{"formula": "hexagonal PdPt2La3Mg3", "sg": "No. 189", "case": "(10-10) facet, 6.6 Å thick film", "xc": "PET-MAD-S 1.6 (machine-learned potential)", "surface energy σ [J/m2]": 1.09}
{"formula": "cubic cuprous nitride", "case": "Cd_Cu, on 1 of 24 sublattice sites", "xc": "optB86b-vdW", "computed electronic gap between occupied and empty levels [eV]": 0.000}
{"formula": "Sr6Sb3O2", "case": "(101) film, about 15 Å thick (on the ordered crystal's own axes), with C for the outermost O", "xc": "DFT (PBEsol)", "mean nearest-neighbour (NN) spacing [Å]": 2.699, "vertical height h between the lowest and highest atoms [Å]": 14.16, "distance from a substituent to the closest unsubstituted atom of the slab [Å]": 2.469}
{"formula": "wolframite-type scandium orthoniobate", "case": "vanadium-on-Sc substitution, on 1 of 4 sublattice sites", "xc": "GW (G0W0 from r²SCAN)", "computed largest energy gap near the Fermi level [eV]": 2.151, "computed electronic gap between occupied and empty levels [eV]": 2.151, "measured": "ScNbO4 (P2/c): optical gap 4.8 eV (from a fit with excitons, not a Tauc plot, at room temperature, by diffuse reflectance, on a powder)"}
{"formula": "TaIr5", "sg": "Cmmm", "xc": "DFT (PBEsol)", "average volume per atom [Å3/atom]": 14.5}
{"formula": "orthorhombic Al2AuMg8", "sg": "No. 71", "case": "H_i⁰, 44-atom host supercell", "xc": "HSE06 hybrid DFT", "N(E) within ~0.4 eV of EF [states/eV per atom]": 0.289}
{"formula": "monoclinic lead hafnium oxide (PbHfO3)", "sg": "No. 12", "case": "(110) facet, 14.9 Å thick film", "xc": "PET-MAD-S 1.6 (machine-learned potential)", "surface energy σ [J/m2]": 0.63}
{"formula": "trigonal titanium disilicide (TiSi2)", "sg": "No. 153", "case": "Bi_Si, on 1 of 18 sublattice sites", "xc": "DFT (PBEsol)", "N(E) within ~0.4 eV of EF [states/eV per atom]": 0.397}
{"formula": "ZnMn3O7", "sg": "R-3", "case": "neutral Mn-on-Zn antisite, 44-atom cell, from the pure elements", "xc": "DFT (PBEsol)", "remark": "not the ground state", "defect formation enthalpy ΔHf [eV]": 0.35}
{"formula": "tetragonal SnHg2Rb2I4", "sg": "No. 139", "case": "(101) facet, 18.8 Å thick film", "xc": "rMS-RPBEl", "computed band gap [eV]": 0.42}
{"formula": "cubic NiCdRb2F6", "sg": "No. 225", "case": "Cu_Ni, on 1 of 4 sublattice sites", "xc": "r²SCAN+rVV10", "remark": "not the ground state", "net magnetic moment of the simulation cell (spin only) [μ_B]": 7, "largest on-site spin moment [μ_B]": 1.751}
{"formula": "trigonal Ta2Hf3S3Se7", "sg": "No. 156", "case": "Vac_S⁰ (site 1 of 3), 45-atom host supercell", "xc": "rVV10", "N(E) within ~0.4 eV of EF [states/eV per atom]": 0.346}
{"formula": "monoclinic La2SrBaN2Se2", "sg": "No. 7", "xc": "PET-OMat-S (machine-learned potential)", "ΔHf [eV per atom]": -1.61}
{"formula": "tetragonal Ga2NbTa2", "sg": "No. 127", "xc": "r2SCAN meta-GGA", "lattice constant a [Å]": 6.873, "c [Å]": 3.501, "crystallographic density Dx [g/cm³]": 11.93, "mean nearest-neighbour (NN) spacing [Å]": 2.563, "smallest interatomic separation [Å]": 2.441}
{"formula": "trigonal RhCsSe2", "sg": "No. 164", "case": "(11-20) facet, 11.6 Å thick film", "xc": "HSE06 hybrid DFT", "EA [eV]": 2.27}
{"formula": "rhombohedral Cu2IrMg4", "sg": "No. 166", "case": "(0001) facet, 7.0 Å thick film", "xc": "DFT-LDA", "N(E) within ~0.2 eV of EF [states/eV per atom]": 0.627}
{"formula": "tetragonal SnRh8", "sg": "No. 139", "xc": "AM05", "remark": "doubtful: it includes the strain energy of another functional's geometry", "ΔHf [eV per atom]": -0.06}
{"formula": "orthorhombic PbMgCs2", "sg": "No. 63", "case": "Vac_Pb⁰, 32-atom host supercell", "xc": "r²SCAN+rVV10", "remark": "doubtful: the moment doesn't fit the electron count, so bands are partly filled on this k-mesh", "net magnetic moment of the simulation cell (spin only) [μ_B]": 1.653, "largest on-site spin moment [μ_B]": 0.090}
{"formula": "orthorhombic silver antimony disulfide (AgSbS2)", "sg": "No. 62", "case": "(100) facet, 15.4 Å thick film", "xc": "optPBE-vdW", "remark": "doubtful: it includes the strain energy of another functional's geometry", "surface energy σ [J/m2]": 0.43}
{"formula": "orthorhombic mercuric sulfide (HgS)", "sg": "No. 31", "case": "(100) facet, 15.3 Å thick film", "xc": "r2SCAN meta-GGA", "surface energy σ [J/m2]": -0.04}
{"formula": "pyrite-type SnN2", "xc": "DFT (PBEsol)", "computed band gap [eV]": 1.06}
{"formula": "monoclinic ZnMgLi2Na2Te4", "sg": "No. 8", "xc": "PBE0", "average volume per atom [Å3/atom]": 27.3}
{"formula": "tetragonal CuK4CsO2Se", "sg": "No. 123", "case": "Zn_Cu, on 1 of 4 sublattice sites", "xc": "HSE06 hybrid DFT", "remark": "doubtful", "net magnetic moment of the simulation cell (spin only) [μ_B]": 1}
{"formula": "monoclinic SnPbSSe", "sg": "No. 11", "xc": "HSE12s", "computed band gap [eV]": 0.89}
{"formula": "FeCoNi2", "sg": "P-3m1", "case": "(10-10) surface, 6.4 Å film", "xc": "HSE06 hybrid DFT", "computed band gap [eV]": 0.00}
{"formula": "rhombohedral Al3GaIn3N7", "sg": "No. 160", "case": "S_N (site 3 of 7), on 1 of 21 sublattice sites", "xc": "PET-OMat-S (machine-learned potential)", "ΔE_sub [eV]": 0.37}
{"formula": "La2ScAg", "sg": "P4mm", "case": "(110) surface, 5.0 Å film", "xc": "r²SCAN+SOC", "N(E) within ~0.2 eV of EF [states/eV per atom]": 1.204}
{"formula": "tetragonal Ir2ZrCa", "sg": "No. 123", "case": "Vac_Ca⁰, 32-atom simulation cell, with respect to the elemental phases", "xc": "DFT-LDA", "remark": "doubtful: it includes the strain energy of another functional's geometry", "defect formation enthalpy ΔHf [eV]": 3.84}
{"formula": "orthorhombic ZnY3N", "sg": "No. 63", "case": "(100) facet, 5.3 Å thick film", "xc": "HSE06 hybrid DFT", "computed band gap [eV]": 0.00}
{"formula": "SnGe7", "sg": "C2/m", "case": "neutral Ge interstitial, 32-atom cell", "xc": "GFN1-xTB (tight binding)", "N(E) within ~0.4 eV of EF [states/eV per atom]": 0.192}
{"formula": "Fe2LaSi", "case": "thin film exposing the (11-20) face, ca. 8 Å thick, in the ordered crystal's own setting, outermost Fe sites occupied by Os", "xc": "r2SCAN meta-GGA", "magnetic moment [μ_B/atom]": 0.59}
{"formula": "trigonal CdPdLa", "sg": "No. 157", "xc": "DFT (PBEsol)", "N(E) within ~0.4 eV of EF [states/eV per atom]": 0.699}